{"formula": "Ti₄PdCu", "sg": "Cmmm, No. 65", "xc": "PET-OMat-S (machine-learned potential)", "average volume per atom [Å³/atom]": 16}
{"formula": "Ta₅Mn", "sg": "Cmmm, No. 65", "xc": "DFT-r2SCAN", "average volume per atom [Å³/atom]": 17}
{"formula": "FeCo₆Pt₇", "sg": "C2/m, No. 12", "case": "+2% isotropic strain within the (001) plane", "xc": "PET-OMat-S (machine-learned potential)", "average volume per atom [Å³/atom]": 14}
{"formula": "ScPtAg₂", "sg": "P4/mmm, No. 123", "xc": "r2SCAN-L", "average volume per atom [Å³/atom]": 18}
{"formula": "ZrVSi", "sg": "P6̄2m, No. 189", "xc": "SevenNet-l3i5 (machine-learned potential)", "remark": "doubtful: it relaxed to a cell whose proportions differ from the given one's by over 8%", "average volume per atom [Å³/atom]": 17, "measured": "ZrVSi (P4/nmm): volume = 16.41 Å³/atom (diffraction)"}
{"formula": "Zr₃NbTi₂Ge₄", "sg": "Amm2, No. 38", "case": "-0.8% isotropic strain within the (100) plane", "xc": "DFT-PBEsol", "average volume per atom [Å³/atom]": 17}
{"formula": "Ga2AlB2P5", "sg": "R3m", "xc": "DFT-PBEsol", "average volume per atom [Å³/atom]": 17}
{"formula": "Ca₂Pd₃AgGa₄", "sg": "P4̄m2, No. 115", "case": "-1% isotropic strain within the (001) plane", "xc": "DFT-r2SCAN", "average volume per atom [Å³/atom]": 19}
{"formula": "D019 Ti3Sn", "sg": "P63/mmc", "xc": "DFT-PBEsol", "average volume per atom [Å³/atom]": 17}
{"formula": "CuSnBi", "sg": "Fddd, No. 70", "xc": "PET-OMat-S (machine-learned potential)", "average volume per atom [Å³/atom]": 23}
{"formula": "stannite CZGS", "case": "+1% [001] uniaxial strain", "xc": "PET-OMat-S (machine-learned potential)", "average volume per atom [Å³/atom]": 19}
{"formula": "CoPtNiSi₃", "sg": "Pmm2, No. 25", "case": "-1.2% [100] uniaxial strain", "xc": "PET-OMat-S (machine-learned potential)", "remark": "doubtful: it relaxed to a cell whose proportions differ from the given one's by over 8%", "average volume per atom [Å³/atom]": 14}
{"formula": "AlGa4NP4", "sg": "P1", "xc": "DFT-HSE06", "average volume per atom [Å³/atom]": 18}
{"formula": "MgZnO2", "sg": "I-42d", "xc": "MACE-MPA-0 (machine-learned potential)", "average volume per atom [Å³/atom]": 12}
{"formula": "In₂WBr₆", "sg": "Fm3̄m, No. 225", "xc": "DFT-r2SCAN", "average volume per atom [Å³/atom]": 31}
{"formula": "Mn₃B₄", "sg": "Immm, No. 71", "xc": "MACE-MPA-0 (machine-learned potential)", "average volume per atom [Å³/atom]": 8, "measured": "volume = 8.24 Å³/atom (diffraction)"}
{"formula": "Zn3Se2Te", "sg": "I-4m2", "xc": "PET-MAD-S 1.6 (machine-learned potential)", "average volume per atom [Å³/atom]": 25}
{"formula": "CeCoSi", "sg": "P4/nmm, No. 129", "case": "-0.75% [001] uniaxial strain", "xc": "DFT-PBEsol", "average volume per atom [Å³/atom]": 17}
{"formula": "SiSn", "sg": "Fm3̄m, No. 225", "xc": "DFT (LDA)", "average volume per atom [Å³/atom]": 21}
{"formula": "Cd₃S₂Se", "sg": "P4̄m2, No. 115", "xc": "DFT-r2SCAN", "average volume per atom [Å³/atom]": 27}
{"formula": "Zr₅Si₄", "sg": "R3̄m, No. 166", "xc": "DFT-r2SCAN", "average volume per atom [Å³/atom]": 20}
{"formula": "Zr₃ZnIn₂", "sg": "P4/mmm, No. 123", "xc": "SG4", "average volume per atom [Å³/atom]": 20}
{"formula": "IrCoSi₄", "sg": "R3̄m, No. 166", "xc": "DFT-r2SCAN", "average volume per atom [Å³/atom]": 14}
{"formula": "sodium selenate (Na₂SeO₄)", "sg": "Cmcm, No. 63", "xc": "MACE-MPA-0 (machine-learned potential)", "average volume per atom [Å³/atom]": 15, "measured": "Na2SeO4 (Fddd): volume = 13.94 Å³/atom (diffraction)"}
{"formula": "AgH", "sg": "P63mc", "xc": "DFT-r2SCAN", "average volume per atom [Å³/atom]": 11}
{"formula": "RuO2", "sg": "C2/m", "case": "+1% biaxial strain in the (001) plane", "xc": "MACE-MPA-0 (machine-learned potential)", "average volume per atom [Å³/atom]": 12, "measured": "unstrained RuO2 (P42/mnm): volume = 10.45 Å³/atom (diffraction)"}
{"formula": "UPd₂Ge₂", "sg": "I4/mmm, No. 139", "xc": "MACE-MPA-0 (machine-learned potential)", "average volume per atom [Å³/atom]": 18}
{"formula": "Ti₇Mn₂", "sg": "C2/m, No. 12", "case": "-0.8% isotropic strain within the (001) plane", "xc": "OFR2", "average volume per atom [Å³/atom]": 15}
{"formula": "ZnHg₂STe₂", "sg": "P3m1, No. 156", "xc": "DFT-PBEsol", "average volume per atom [Å³/atom]": 29}
{"formula": "L12 TiPt₃", "sg": "Pm3̄m, No. 221", "xc": "rSCAN", "average volume per atom [Å³/atom]": 15, "measured": "volume = 14.80 Å³/atom (diffraction)"}
{"formula": "GaAl4N5", "sg": "I4/m", "xc": "PET-MAD-S 1.6 (machine-learned potential)", "average volume per atom [Å³/atom]": 8}
{"formula": "c-titanium(IV) sulfide", "case": "-2% isotropic strain within the (110) plane", "xc": "DFT-PBEsol", "average volume per atom [Å³/atom]": 18, "measured": "unstrained TiS2 (C2/m): volume = 39.12 Å³/atom (diffraction)"}